First-principles data

HfZrO4 in P-4m2, neutral Hf-on-Zr antisite, 24-atom cell, from the pure elements by PET-OMat-S (machine-learned potential) -> ΔEf -0.27 eV
Al4 Co1 Cu1 in P4/mmm, neutral missing copper atom, 24-site supercell, all Δμ = 0 relative to the elemental phases by PBE -> ΔEf 0.73 eV
S1 Se1 Si1, atomically thin sheet by PBEsol -> ionization energy 6.22 eV
ordered HfPtSe1.5S0.5Te2, atomically thin sheet by PET-OMAD-S (machine-learned potential) -> formation energy per atom -0.66 eV atom⁻¹
Heusler LiAg2Sn in Fm-3m, (110) surface, 6.9 Å film by PBE -> density of states within about 0.2 eV of the Fermi energy 0.393 states/eV per atom
(001)-oriented α-NaVO3 surface, 5.5 Å thick film by PBEsol -> calculated minimum direct band gap 3.277 eV; vs measured: bulk NaVO3 (C2/c): band gap 3.1 eV (powder, 295 K, diffuse reflectance)
LaSO in Cmce by LDA -> average volume per atom 18.6 Å3/atom; vs measured: volume 19.43 Å³/atom (diffraction)
montroydite (HgO), nitrogen dopant on an oxygen site, sublattice concentration 1/16 by PBE+D3(BJ) -> lattice parameter along the a axis 6.723 Å, unit cell dimension b 5.548 Å, lattice constant c 3.637 Å, average distance from the dopant site to its 2 nearest neighbors 2.070 Å, ΔV/V (per-atom volumes) 0.143 %